Computed values

We ran r²SCAN on GeRhS3SeTl (R-3) and found that its density is 5.01 g/cc, its energy relative to competing phases is 35 meV per atom and its cohesive energy per atom is 3.73 eV per atom.

We ran r²SCAN on BBi2Ti3Zr3 (P-62m) and found that its average surface energy of the equilibrium crystal shape is 1.45 J m⁻², its relative area of the most exposed facet family in the Wulff construction is 50 %, its flatness of the equilibrium crystal shape is 1, its elongation of the crystal's equilibrium form is 1.15, its sphericity of the equilibrium crystal shape is 0.94 and its formation energy at a particle size of 5 nm is -0.257 eV per atom.

When π-yttrium borate is calculated with PBEsol ΔSCF, scaled to measurement, the lowest Ce³⁺ 4f–5d absorption energy is 3.48 eV and the emission energy E_em of the 5d → 4f transition of Ce³⁺ is 3.34 eV.

We ran r²SCAN on Ca5Sn2Te8 (Immm) and found that its bulk elastic modulus is 33 GPa.

We ran r²SCAN on Ta2ReAl3 (P63/mmc) and found that its average energy of a set of vacancies is 2.38 eV.

When Ca2OS (R-3m) is calculated with HSEsol, the calculated band gap is 3.18 eV.

We ran HSE on As3BO6 (P-1) and found that its magnetization M is 0.00 Bohr magnetons per atom.

We ran r²SCAN on GeLiO8TaW (P-421m) and found that its mean atomic volume is 10.8 Å³/atom.

When Er6IrRb7S14(10-11) surface (R-3) is calculated with r²SCAN, the E_surf is 0.54 J m⁻².

We ran r²SCAN on O56PbSc16Si15 (R-3m) and found that its mean atomic volume is 9.3 Å³/atom.

When Ca4Al6O13 (I-43m) is measured, the volume is 15.12 Å³/atom (diffraction). When sodalite-type tetracalcium trialuminate is calculated with r²SCAN, the mean atomic volume is 14.8 Å³/atom.

When KLi4NaSb2(0001) surface (R-3m) is calculated with r2SCAN+rVV10, the VBM depth below vacuum is 1.59 eV.

We ran r²SCAN on Ge2Ir2PbSn3 (P21) and found that its mean atomic volume is 21.4 Å³/atom.

When Co2FeV (P4/mmm) is calculated with r²SCAN, the magnetization M is 0.71 Bohr magnetons per atom.

When AuO6Y3 (Cmmm) is calculated with GGA-PBEsol, the bulk elastic modulus is 153 GPa.

We ran HSE on Al16Ga7In8IrO48 (P1) and found that its mean atomic volume is 11.5 Å³/atom.

We ran r²SCAN on Co3SiW2 (P63/mmc) and found that its RMS Fermi velocity v_F,rms is 2.11 10⁵ m/s, its plasma frequency along the a axis is 2.66 eV, its ω_p (E ∥ b) is 2.66 eV and its plasma frequency for light polarized along c is 3.32 eV.

When AgCdCuSiTe4 (I-4) is calculated with HSE06+D3, the calculated band gap is 1.32 eV.

As measured, CuTe (Pmmn) has a formation enthalpy of -23.5 kJ/mol (give or take 0.016, at 298 K, from the electromotive force of cells). We ran r²SCAN on copper(II) telluride (P3m1) and found that its formation energy per atom is -0.06 eV per atom.

We ran r²SCAN on the (110) surface of W4Mo (I4/mmm) and found that its E_surf is 3.42 J m⁻².

We ran r2SCAN+U, scaled to measurement on F7KMgZr (P21/c) and found that its Mn²⁺ emission energy (r2SCAN+U) is 2.16 eV.

We ran r²SCAN on Th2Co2In (P4/mbm) and found that its density is 10.58 g/cc, its cohesive energy per atom is 5.02 eV per atom and its total DOS at the Fermi energy is 0.693 per eV per atom.

When Cs3Gd2I9 (P63/mmc) is calculated with HSE, the calculated smallest direct band-gap energy E_g,dir is 3.41 eV.

We ran Boltzmann equation in PET-MAD, on a structure that the potential relaxed and DFT didn't on hafnium ditelluride (P-3c1) (temperature: 300) (remark: without scattering by electrons; metallic, and in good metals electrons carry most of the heat; the lattice part leaves out scattering by electrons, so may be too high) and found that its average lattice thermal conductivity at 300 K from the Boltzmann transport equation with a machine-learned potential is 3.24 W m⁻¹ K⁻¹, its κ_ph at 300 K along the most thermally conductive direction, from the BTE using a machine learning potential (MLP) is 4.56 W m⁻¹ K⁻¹, its lowest directional lattice thermal conductivity at 300 K from the Boltzmann transport equation with a machine-learning interatomic potential is 0.60 W m⁻¹ K⁻¹, its lattice thermal conductivity anisotropy ratio κ_max/κ_min at 300 K (BTE, machine-learned potential) is 7.64, its average isotopically pure lattice thermal conductivity at 300 K (BTE, machine-learning potential) is 3.30 W m⁻¹ K⁻¹ and its κ_lat (a axis, 300 K, MLIP-BTE) is 4.56 W m⁻¹ K⁻¹.